Simulation summary

We ran MACE-MPA-0 (machine-learned potential) on Br₂Yb in Pnnm (remark: doubtful) and found that its atomic volume is 33.6 Å³ per atom. In experiments on it, the volume is 33.46 Å³/atom (diffraction). When ordered Hf₂NiAs₀.₇₅P₀.₂₅ in Cm (biaxial ε_∥ = +0.75%, (001) plane) is calculated with DFT-PBEsol, the atomic volume is 16.6 Å³ per atom. When FrLiHgTe2 in I-4m2 is calculated with PET-MAD-S 1.6 (machine-learned potential), the atomic volume is 35.2 Å³ per atom. When Al₆NbTi in Cmme (P = 2 GPa) is calculated with MACE-MPA-0 (machine-learned potential), the atomic volume is 15.3 Å³ per atom. We ran DFT-r2SCAN on Cd₂Ga₃Zn₃ in R32 and found that its atomic volume is 17.9 Å³ per atom. When Sn2ZrS4Te2 in P-3m1 (at 6 GPa) is calculated with r2SCAN+rVV10, the atomic volume is 22.8 Å³ per atom. When GaN₂NiZr₄ in P6̄m2 (biaxial ε_∥ = -0.75%, (0001) plane) is calculated with DFT-PBEsol, the atomic volume is 15.0 Å³ per atom. We ran DFT-PBEsol on O₉Pb₃Ti₂Zr in Pm and found that its atomic volume is 13.2 Å³ per atom. We ran DFT-r2SCAN on CrRaS₂ in P4/nmm (biaxial ε_∥ = +1.5%, (001) plane) and found that its atomic volume is 26.1 Å³ per atom. When Cu₇Rh in Fm3̄m (biaxial ε_∥ = +1%, (001) plane) is calculated with DFT-HSE06, the atomic volume is 12.3 Å³ per atom. When Ag5Ni4 in I4/mmm is calculated with DFT-r2SCAN, the atomic volume is 14.3 Å³ per atom. When orthorhombic CuO₂Sr (uniaxial strain ∥ [001]: -1.2%) is calculated with CHGNet 0.3.0 (machine-learned potential), the atomic volume is 14.6 Å³ per atom. When ordered Sb₂S₁.₅Te₁.₅ in Cm is calculated with PET-OMat-S+D3(BJ) (machine-learned potential), the atomic volume is 27.7 Å³ per atom. We ran DFT-PBEsol on Ag₂AsF₅O in Imm2 (biaxial ε_∥ = -2%, (001) plane) and found that its atomic volume is 16.8 Å³ per atom. When Pd4Ag5 in Immm (+3% biaxial strain in the (100) plane) is calculated with DFT-r2SCAN, the atomic volume is 16.7 Å³ per atom. We ran DFT-r2SCAN on B₂W in R3̄m and found that its atomic volume is 9.5 Å³ per atom. Experiment gives B2W (P6/mmm) a volume of 8.03 Å³/atom (diffraction). When TlCrIO6 in C2 (spins parallel) is calculated with DFT-PBEsol, the atomic volume is 15.2 Å³ per atom. We ran DFT-HSE06 on NaBa2O6At in Fm-3m (-1.2% uniaxial strain along [001]) and found that its atomic volume is 15.2 Å³ per atom. We ran r2SCAN+D3(BJ) on C₁₀H₂I₂O₂S₂ in P2₁/c (P = 6 GPa) and found that its atomic volume is 12.8 Å³ per atom. As measured, C10H2I2O2S2 (P21/c) at ambient pressure has a volume of 16.37 Å³/atom (93 K, diffraction). When Ni₇PtSi₈ in Cm is calculated with DFT-r2SCAN, the atomic volume is 12.3 Å³ per atom. When S₂Se₂VZr in P3̄m1 (biaxial ε_∥ = +1%, (0001) plane) is calculated with rev-vdW-DF2, the atomic volume is 21.5 Å³ per atom. We ran MACE-MPA-0 (machine-learned potential) on CSbSc₆ in R3̄ (remark: doubtful) and found that its atomic volume is 21.4 Å³ per atom. When NbV8Mo in C2/m is calculated with MACE-MPA-0 (machine-learned potential), the atomic volume is 14.1 Å³ per atom. We ran PET-OMat-S+D3(BJ) (machine-learned potential) on RuO4 in C2/c (-1% biaxial strain in the (001) plane) and found that its atomic volume is 15.4 Å³ per atom.